Calculated properties

compound; space group; measured; method; volume [Å³ per atom]
Li8Bi2Po; Immm; -; DFT (r2SCAN); 20.7
Zr3AgN; Cmcm; -; DFT (r2SCAN); 17.7
Pb2PuO5; C2/m; -; r²SCAN+U; 17.0
C6H16N6O6; P21/c; volume 8.92 Å³/atom (diffraction); r²SCAN+rVV10; 8.2
SrAsS3; P21/c; -; r²SCAN+rVV10; 24.9
La2RuIn8; P4/mmm; -; DFT (r2SCAN); 25.2
MgAu8Al2; P-1; -; DFT (r2SCAN); 17.4
Ta2ZnGa2Al3; P-4m2; -; DFT (r2SCAN); 15.4
ThAsTe; P4/nmm; -; r²SCAN+rVV10; 27.3
La3Ag2Sn4; C2/m; -; DFT (r2SCAN); 28.1
CsRuRhP2; I-4m2; -; DFT (r2SCAN); 22.6
Rb2NiMnCl6; R-3m; -; r²SCAN+U+rVV10; 24.6